Calculated properties

matlockite (PbFCl) (P4/nmm, #129), biaxially strained by -1.5% in the (001) plane; GGA-PBE; average volume per atom: 20.9 A^3/atom [measured: unstrained PbFCl (P4/nmm): volume = 20.31 Å³/atom (diffraction)]
ZrTi3O8 (C222), +1.5% biaxial strain in the (010) plane; rigid-ion Morse (force field); average volume per atom: 12.3 A^3/atom
anatase TiO₂ (I4₁/amd, #141), biaxially strained by +1% in the (001) plane; GFN1-xTB (tight binding); average volume per atom: 10.2 A^3/atom [measured: unstrained TiO2 (I41/amd): volume = 11.37 Å³/atom (298 K, diffraction)]
Ni₃Cu₃Sn₂ (Pmm2, #25), under uniaxial strain of -1% in the [001] direction; MACE-MPA-0 (machine-learned potential); average volume per atom: 13.6 A^3/atom
Mo₄Se₇Te (Pm, #6), biaxially strained by +4.5% in the (001) plane; PBE+D3(BJ); average volume per atom: 21.7 A^3/atom
B2 RuAl, under uniaxial strain of +2% in the [111] direction; GGA-PBE; average volume per atom: 13.7 A^3/atom [measured: unstrained RuAl (Pm-3m): volume = 13.39 Å³/atom (diffraction)]
MoNb₇N₈ (P2/m, #10); GGA-PBEsol; average volume per atom: 10.4 A^3/atom
C3Si (P-4m2), -1% biaxial strain in the (001) plane; PET-OMAD-S (machine-learned potential); average volume per atom: 7.8 A^3/atom
B2 CoTi; r2SCAN meta-GGA; average volume per atom: 13.3 A^3/atom
ErGdSn (P63/mmc); PBE+U; average volume per atom: 27.7 A^3/atom
HfZr2NbO8 (Pmm2); GGA-PBE; average volume per atom: 11.3 A^3/atom
ScGa₃Al₂N₆ (Cm, #8); GGA-PBE; average volume per atom: 11.8 A^3/atom